Simulation summary

- Na2AgAsS4 (I-4, tetragonal): SevenNet-l3i5 (machine-learned potential) average volume per atom 23.8 A^3/atom
- RuCo7Si8 (R3, rhombohedral), neutral Co vacancy (V_Co) (site 2 of 3), 32 atoms/cell: PBEsol electronic DOS in a window of about ±0.4 eV centered on the Fermi energy 0.474 states/eV per atom
- magnesium tantalate (P42/mnm, tetragonal), Re at the Ta position (Re_Ta), 1-in-8 replacement: r2SCAN+rVV10 calculated maximum bandgap in the neighbourhood of the Fermi energy 1.298 eV, calculated occupied-unoccupied gap 0.227 eV [observed: undoped MgTa2O6 (P42/mnm): band gap = 4.28 eV (absorption edge in optical transmission)]
- CoAg (P3m1): r²SCAN electronic DOS in a window of about ±0.4 eV centered on the Fermi energy 0.637 states/eV per atom, spin polarization near the Fermi level -60.98 %, largest on-site spin moment 2.009 μB
- GdTi15C16 (Im-3m, cubic): PBEsol lattice parameter along the a axis 8.683 Å
- chalcopyrite copper gallium diselenide, Ru at the Cu position (Ru_Cu), 1-in-10 replacement: PBEsol net spin magnetisation per cell 2.926 μB, largest on-site spin moment 1.529 μB
- Sr2In3Bi2 (C2/m, monoclinic): r²SCAN electronic DOS in a window of about ±0.2 eV centered on the Fermi energy 0.426 states/eV per atom
- BaMnAlIn2 (P4/mmm, tetragonal): PET-OMat-S (machine-learned potential) Hill-averaged shear modulus GH 35.51 GPa, isotropic Young's modulus in the Voigt–Reuss–Hill (VRH) scheme 85.56 GPa, polycrystalline Poisson's ratio ν (Hill average) 0.205, polycrystalline longitudinal sound velocity 4.037 km s⁻¹, transverse wave speed cT in a polycrystalline solid 2.460 km s⁻¹, Debye temperature (elastic) 275.2 K
- O1-nickel dioxide, Te at the Ni position (Te_Ni), 1-in-9 replacement: r2SCAN+D3(BJ) (remark: doubtful) lattice constant c 4.397 Å, atomic volume change ΔΩ/Ω0 4.083 %
- IrRhNi2 (P4mm, tetragonal), Mn at the Ni position (Mn_Ni) (next to 4 Ir and 8 Ni), 1-in-16 replacement: PBEsol lattice parameter along the a axis 2.651 Å, lattice constant c 6.947 Å, ⟨d⟩ from the doped site to its 12 NNs 2.551 Å, atomic volume change ΔΩ/Ω0 0.350 %
- CsAsS3 (Immm, orthorhombic): HSE06 calculated energy band gap 2.70 eV
- Te2As2S (R-3m, rhombohedral): rVV10 electron band mass 0.08 mₑ
- W5Cr3N8 (P3m1), Ti substituting for Cr (site 1 of 3), 8.33% Ti: HISS net spin magnetisation per cell 21.35 μB, largest on-site spin moment 2.207 μB
- Sb4SSeTe4, neutral Sb vacancy (V_Sb) (site 2 of 4) in a sheet, 20 atoms/cell: PBEsol (remark: doubtful) work function Φ 5.08 eV
- V3Te4Se2 (Cm): rMS-RPBEl electronic DOS in a window of about ±0.4 eV centered on the Fermi energy 0.578 states/eV per atom
- TiW7 (P-4m2), Zr substituting for Ti, 1 in 4: r²SCAN electronic DOS in a window of about ±0.4 eV centered on the Fermi energy 0.617 states/eV per atom